DFT results

Ba3Si4 in Immm was studied in r²SCAN, where its atomic volume equals 29 Å3/atom. C$_8$CoFeLa$_6$ in P-1 was studied in PET-OMat-S (machine-learned potential), where its E$_f$ equals -0.3 eV/atom. Within HSE06, AlCuMg$_2$Se$_4$ in I-42m is found to have a calculated band gap of 2.7 eV. C$_3$H$_6$N$_6$O$_5$ in P2$_1$/c was studied in rVV10, where its atomic volume equals 10 Å3/atom. Experiment gives it a volume of 9.64 Å³/atom (173 K, diffraction). Within r²SCAN, La$_2$O$_2$Y in I4/mmm is found to have a mass density of 4.508 g/cc, a mean NN distance of 2.700 Å, a lattice parameter a of 4.047 Å, a c-axis length of 17.93 Å and an average of the 20 shortest interatomic distances from the Y site of 4.513 Å. Xe (xenon) in Fm-3m (at 2 GPa) was studied in GAM, where its calculated minimum direct band gap equals 6.061 eV. In experiments on Xe (fcc, Fm-3m) at ambient pressure, the band gap is 9.3 eV. Within MACE-MPA-0 (machine-learned potential), ScHfTi5Nb in Amm2 (remark: without LO-TO splitting) is found to have a top zone-centre optical mode of 205 cm⁻¹. Within LAK, Al$_4$N$_5$Sc in Immm (-2.4% biaxial strain in the (001) plane) is found to have an atomic volume of 9 Å3/atom. Within r²SCAN+rVV10, Cl$_2$HK in R-3m is found to have an atomic volume of 30 Å3/atom. Na$_2$O$_4$RbRe in I-4 was studied in HSE06, where its calculated minimum direct band gap equals 3.175 eV. GePdPt in P6$_3$mc was studied in MACE-MPA-0 (machine-learned potential) (remark: without LO-TO splitting), where its top zone-centre optical mode equals 209 cm⁻¹. BGa$_2$N$_3$ in Imm2 (at 5 GPa) was studied in GAM, where its atomic volume equals 10 Å3/atom. Within r²SCAN, Hf$_2$N$_2$Se in P6$_3$/mmc is found to have a directionally averaged hole effective mass (harmonic mean) of 0.415 m_0. Au$_2$Ni$_3$PdTa$_2$ in Ibam (Ibam order with 50% unlike pairs) was studied in EAM (force field), where its arithmetic mean of the Voigt and Reuss shear moduli equals 36.02 GPa, its Young's modulus E in the Hill approximation equals 100.9 GPa, its ω$_{max}$(Γ) of the simulation cell equals 225.5 cm⁻¹, its energy relative to the ordered C222 structure equals -4.000 meV atom⁻¹, its VRH Poisson's ratio equals 0.400 and its polycrystalline longitudinal sound velocity equals 3.855 km s⁻¹. Within SG4, Pb$_2$Si$_{13}$Sn in P-42m (-2.4% biaxial strain in the (001) plane) is found to have a calculated band gap of 0.0 eV. Within HSE06, Ti2Co2SiGe in Pm (Pm order with 58% unlike pairs) (remark: doubtful: it includes the strain energy of another functional's geometry) is found to have an E$_f$ of -0.6 eV/atom. Within r²SCAN, Sr2MnNbO6 in Fm-3m (started as Fm-3m) is found to have a lattice parameter a of 7.934 Å, a mass density of 5.574 g/cc, a mean NN distance of 2.143 Å and a closest interatomic contact involving niobium of 1.976 Å. Within PBEsol, Y3NbO7 in Cmcm (+2.4% biaxial strain in the (001) plane) is found to have a calculated minimum direct band gap of 3.101 eV. B2 CoFe in Pm-3m was studied in PBEsol+SOC, where its D(E) averaged from about 0.2 eV below to about 0.2 eV above E$_F$ equals 0.822 states/eV per atom, its maximum atom-resolved spin moment equals 2.714 μB and its magnitude of the largest atomic orbital magnetic moment equals 0.066 μB. Experimentally, it has an ordered moment of 2.9 μB (for Fe, ordered alloy, neutron diffraction and magnetometer). Within SCAN0, FHHgO in Pmn2$_1$ (on the lattice of HCdOF) is found to have a calculated band gap of 2.6 eV. Within LDA, Ni$_2$Si$_2$TiW in P2$_1$/m is found to have a D(E) averaged from about 0.4 eV below to about 0.4 eV above E$_F$ of 0.627 states/eV per atom. Within r²SCAN, Al$_3$Mo$_2$ in I4/mmm is found to have a lattice parameter a of 3.327 Å, a c-axis length of 13.79 Å, a mass density of 5.936 g/cc, a mean NN distance of 2.632 Å, a minimum distance from Al to its nearest neighbors of 2.673 Å and a longest Al–X distance (X = first-shell neighbor) of 2.925 Å. Within PBEsol, Ge$_4$Ni$_2$TiZr in P4mm is found to have an atomic volume of 15 Å3/atom. Within r²SCAN, In$_2$Ir$_2$MgNiTi$_3$ in Amm2 is found to have a mass density of 9.531 g/cc, a mean NN distance of 2.594 Å, a lattice parameter a of 3.060 Å, a unit cell dimension b of 12.98 Å, a c-axis length of 7.376 Å and an average of the 13 shortest interatomic distances from the Ti site of 2.925 Å. AgBaHfNaS$_4$ in I-4 was studied in r²SCAN, where its elastic stiffness constant C$_{11}$ equals 58.49 GPa, its elastic stiffness constant C$_{12}$ equals 51.61 GPa, its elastic stiffness constant C$_{13}$ equals 26.48 GPa, its elastic stiffness constant C$_{33}$ equals 50.66 GPa and its elastic stiffness constant C$_{44}$ equals 10.16 GPa. Within LDA, CsI$_6$MnSc in P312 is found to have a net spin moment of 0.6 μ_B/atom. Within r²SCAN+D4, Kr (krypton) in Im-3m is found to have an energy relative to fcc of 5.87 meV atom⁻¹. Within PBEsol, F$_6$SrW in C2/m is found to have a structural energy difference relative to the P312 form of 11.18 meV atom⁻¹. C$_6$Nb$_3$Ta$_2$Ti in P3m1 was studied in HSE06 (remark: doubtful: it includes the strain energy of another functional's geometry), where its E$_f$ equals -0.1 eV/atom. Ga2B2P3Sb in R3m (+1.5% biaxial strain in the (0001) plane) was studied in PBEsol, where its directionally averaged hole effective mass (harmonic mean) equals 0.223 m_0, its total energy per atom referenced to zero strain equals 5.361 meV atom⁻¹ and its mean biaxial stress (tension positive) equals 3.253 GPa. AgAu$_7$CuSn$_3$ in Imm2 was studied in MACE-MPA-0 (machine-learned potential), where its E$_f$ equals 0.0 eV/atom. Br$_6$Ca$_2$KTl in R3 (on the lattice of KTlPb2Br6) was studied in PBEsol, where its median optical transition energy equals 7.055 eV.